First-principles data

As measured, SbO2IF8 (P21/c) has a volume of 14.60 Å³/atom (diffraction). At the r²SCAN+D3(BJ)-ATM level, monoclinic SbO2IF8 [P21/c] shows a V/N of 14 Å³/atom. According to DFT-PBEsol, trigonal La2N3 [P-3m1] has a theoretical density of 6.404 g/cm³, an average nearest-neighbor distance of 2.464 Å, a cell length a of 3.963 Å, a lattice constant c of 6.096 Å and an avg. NN distance at the La site (7 neighbors) of 2.541 Å. According to DFT (LDA), CsKIn2F6 [R3] (+1.6% biaxial strain in the (10-10) plane) (remark: doubtful) has an orientationally averaged effective hole mass (harmonic average) of 1.676 mₑ. According to DFT (r2SCAN), orthorhombic Fe3Mn [Pmma] (+4.5% axial strain in the [100] direction) has a V/N of 13 Å³/atom. Experimentally, ZnSe (F-43m) has a band gap of 2.7 eV (p-type). At the hybrid DFT (HSE06) level, rock-salt ZnSe (under 2 GPa) shows a computed energy band gap of 0.0 eV. At the DFT-PBEsol level, monoclinic AgPdF4 [C2/m] shows a K_0 of 68 GPa. At the HSE06+D3 level, monoclinic C6H4Br2S [P21/c] (under 1 GPa) shows a first-shell C bond distance (max.) of 1.436 Å and a volume change of -8.900 %. At the MACE-MPA-0+D3(BJ) (machine-learned potential) level, Li2MgCdAs2 [P-4m2] shows a V/N of 20 Å³/atom. According to DFT (LDA), trigonal PtMoSe2Te2 [P-3m1] (remark: doubtful: it relaxed to a cell whose proportions differ from the given one's by over 8%) has a heat of formation of -0.2 eV per atom. At the r²SCAN+D3(BJ) level, monoclinic SnWTa2S8 [Cm] (under 4 GPa) shows an electronic density of states near the Fermi level (within about 0.4 eV) of 0.327 states/eV per atom. According to rSCAN, RbLa2TlSe4 [P-6m2] has a V/N of 33 Å³/atom. According to GFN1-xTB (tight binding), rhombohedral MoTiS3Se [R3m] (remark: doubtful: it relaxed to a cell whose proportions differ from the given one's by over 8%) has an electronic density of states near the Fermi level (within about 0.2 eV) of 0.633 states/eV per atom, a shear modulus (VRH average) of 15.98 GPa, an E_Hill of 43.61 GPa, an elastic tensor component C11 of 135.0 GPa, an elastic tensor component C12 of 45.69 GPa and an elastic tensor component C13 of 16.59 GPa.